Calculated properties

| Formula | Space group | System | observed | Functional | Remark | Result |
|---|---|---|---|---|---|---|
| EuGaO3 | C2/m | - | - | r2SCAN | doubtful: it includes the strain energy of another functional's geometry | formation energy -2.60 eV atom⁻¹ |
| SnPt2S6 | P-31m | +2% biaxial strain in the (0001) plane | - | SevenNet-l3i5+D3(BJ) (machine-learned potential) | - | cell volume per atom 19.9 Å3/atom |
| ordered Li0.5Na0.5O | P4/mmm | - | - | PBE | doubtful: the cell is unstable against strain in DFT | elastic tensor component C11 59.49 GPa; elastic tensor component C12 76.97 GPa; elastic tensor component C13 21.73 GPa; elastic tensor component C33 117.7 GPa; elastic tensor component C44 -9.33 GPa |
| Hf2ZrTiSi4 | Pm | -0.8% biaxial strain in the (010) plane | - | PBE | - | cell volume per atom 16.6 Å3/atom |
| zinc-blende scandium nitride | F-43m | at 4.5 GPa | ScN (rock-salt, Fm-3m) at ambient pressure: smallest direct gap = 2.1 eV | GW (G0W0 from PBE) | - | calculated E_g^dir 3.512 eV |
| cubic perovskite PbSnO3 | Pm-3m | - | - | MACE-MPA-0 (machine-learned potential) | - | formation energy -1.50 eV atom⁻¹ |
| iron (Fe) | I4/mmm | +0.8% uniaxial strain along [100] | unstrained Fe (Im-3m): volume = 11.78 Å³/atom (diffraction) | PBE | - | cell volume per atom 10.8 Å3/atom |
| manganese(II) pyrophosphate (Mn2P2O7) | P21/c | - | - | LDA | not the ground state | shortest distance between manganese and a neighbouring atom 2.070 Å |
| Sn2PbSi | P-4m2 | - | - | LDA | - | lowest q = 0 optical phonon frequency ν_opt (minus sign if imaginary) 42.93 1/cm |
| Ta3CN2 | Amm2 | - | - | rVV10 | - | calculated E_g 0.00 eV |
| K2NiCrF7 | Imma | - | - | PBE+U | - | magnetization M 0.46 Bohr magnetons per atom |
| GaLuO3 | Imm2 | - | - | MACE-MPA-0+D3(BJ) (machine-learned potential) | - | cell volume per atom 11.2 Å3/atom |
| Y3InN4 | R-3m | -1.2% biaxial strain in the (0001) plane | - | PET-OMat-S+D3(BJ) (machine-learned potential) | - | cell volume per atom 13.7 Å3/atom |
| GeTaCSn | Pmm2 | on the lattice of GePbCSn | - | PBE | - | average nearest-neighbor distance 2.354 Å; average distance from the Ta site to its 2 nearest neighbors 2.204 Å |
| scandium monogermanide (ScGe) | Cmcm | +1% biaxial strain in the (100) plane | - | MACE-MPA-0 (machine-learned potential) | - | energy difference ΔE with respect to the unstrained lattice 2.047 meV per atom; average in-plane stress (σ_xx + σ_yy)/2 (tensile > 0) 1.679 GPa |
| Sb2STe2 | R3m | +0.5% biaxial strain in the (0001) plane | - | HSE06@PBE | doubtful: the k-points may have missed a band edge, or a crossing of bands | calculated E_g 0.60 eV |